Computed values

Formula & Symmetry & System & Functional & Calculated bandgap [eV] & observed \\
\hline
Cd4Ga6O12S & I-43m & - & HSE06 hybrid DFT & 3.53 & - \\
trigonal Ge$_{2}$Bi$_{2}$Te$_{5}$ & - & -2.4% biaxial strain parallel to (0001) & DFT (PBEsol) & 0.47 & - \\
Mn3PtNi2 & Pmma & - & rSCAN & 0.00 & - \\
tetragonal Rb$_{2}$SiH$_{5}$F & I4mm & - & DD-r²SCANH & 5.59 & - \\
rhombohedral Na$_{4}$SrAs$_{2}$ & R$\bar{3}$m & - & HSE06 hybrid DFT & 1.09 & - \\
rhombohedral Cd$_{2}$In$_{3}$MnS$_{8}$ & R$\bar{3}$m & - & MS2 & 0.00 & - \\
trigonal CaSn$_{2}$S$_{3}$ & P$\bar{3}$m1 & at 4.5 GPa & BEEF-vdW & 0.50 & - \\
monoclinic CrBi$_{3}$Se$_{6}$S$_{2}$ & C2/m & at the lattice parameters of CrSb$_{3}$Se$_{6}$S$_{2}$ & HSE06 hybrid DFT & 0.00 & - \\
NICl6 & P-421m & - & HSE06+D3 & 2.72 & - \\
Pd2TeSeO6 & Cm & +1% uniaxial strain along [010] & GW (G0W0@HSE06) & 3.07 & - \\
orthorhombic TaMoAuAl$_{5}$ & Pmm2 & +1% biaxial strain parallel to (100) & r2SCAN meta-GGA & 0.00 & - \\
trigonal Hf$_{3}$SSe$_{2}$Te$_{3}$ & P3m1 & (0001)-plane biaxial strain: +1.6%, cell clamped out of plane & rev-vdW-DF2 & 0.00 & - \\
hexagonal Y$_{2}$CN$_{2}$O$_{2}$ & P6$_{3}$/mmc & - & MS2 & 4.09 & - \\
trigonal ordered Ga$_{0.75}$Al$_{0.25}$Te$_{0.25}$Se$_{0.75}$ & P3m1 & at 3 GPa & r²SCAN+D3(BJ) & 0.77 & - \\
trigonal SbSBr & P3m1 & - & r2SCAN meta-GGA & 1.51 & SbSBr (Pnma): optical gap 2.2 eV (approximate, light absorption) \\
monoclinic GdC$_{2}$ & C2/c & - & AM05+U & 0.00 & - \\
monoclinic Sr$_{2}$Ag$_{2}$ZrSe$_{4}$S & Cm & - & BLYP & 0.23 & - \\
S8O & Pca21 & at 6 GPa & GW (G0W0@r²SCAN) & 3.05 & - \\
tetragonal TlLiZnS$_{2}$ & I$\bar{4}$m2 & - & AM05 & 1.86 & - \\
monoclinic SnTe & P2$_{1}$/m & - & M06-SX & 0.68 & SnTe (Fm-3m): band gap 0.2 eV \\
V5Pd & P4/mmm & +1.6% biaxial strain in the (001) plane & OFR2 & 0.00 & - \\
monoclinic PbSnZn$_{2}$Te$_{4}$ & C2/m & - & HSE06 hybrid DFT & 0.00 & - \\
orthorhombic Sr$_{4}$Ni$_{3}$P & Pmm2 & at the lattice parameters of Sr$_{4}$Pt$_{3}$P & r2SCAN meta-GGA & 0.00 & - \\
monoclinic ordered Hf$_{0.25}$Ti$_{0.75}$Se$_{2}$ & C2/m & at 1.5 GPa & DFT (PBEsol) & 0.00 & - \\